First-principles data

PET-OMat-S+D3(BJ) (machine-learned potential) run on In2Sb2SeTe5, two-dimensional (2D) nanosheet finished: ΔE_mix vs. isostructural 2D InSbTe3 and 2D InSbSe3 = 18.81 meV per atom
PBEsol run on ordered GaAs0.8Sb0.2 (Cm), (010) surface plane, 8.1 Å film finished: γ_surf = 0.62 J/m²
PBEsol run on GeS2Se2Si, antimony-for-germanium substitution (Sb_{Ge}) in a sheet, 25% Sb finished: DOS near E_F (about ±0.4 eV) = 0.146 states/eV per atom
LDA run on NbS4W (Pm), two-dimensional (2D) nanosheet, 2 layers finished: DOS near E_F (about ±0.2 eV) = 0.484 states/eV per atom
LDA run on BaNb2O6Ta (Amm2), neutral vacant oxygen site (Va_{O}) (next to 2 Nb and 2 Ta), 30-atom cell finished: DOS near E_F (about ±0.4 eV) = 0.343 states/eV per atom
PBE run on tungsten digermanide (I4/mmm) finished: cell parameter a = 3.343 Å, length of lattice vector c = 8.300 Å [measured: a = 3.32, c = 8.192 Å (powder, diffraction)]
MACE-MPA-0 (machine-learned potential) run on Ba3C (P63/mcm) finished: enthalpy of formation = 0.36 eV/atom
PBEsol run on Ta2NbGe6 (C222), (001) surface, 13.5 Å film finished: mean nearest-neighbor separation = 2.608 Å, film thickness measured between the outermost atomic centers = 11.63 Å, shortest interatomic distance = 2.558 Å
MACE-MPA-0 (machine-learned potential) run on AgPd2Ti (Pmmn), (100) surface plane, 6.9 Å film finished: γ_surf = 1.33 J/m²
PBE run on MnP2GeSe6 (C2) (remark: doubtful: it includes the strain energy of another functional's geometry) finished: enthalpy of formation = -0.20 eV/atom
r2SCAN+D4 run on aluminum antimonide, neutral vacant antimony site (Va_{Sb}), 32-atom cell finished: total spin magnetic moment of the cell = 1 μB, maximum spin magnetic moment on a single atom = 0.052 μB
LDA run on Sb2Se2Te, two-dimensional (2D) nanosheet finished: EA = 4.95 eV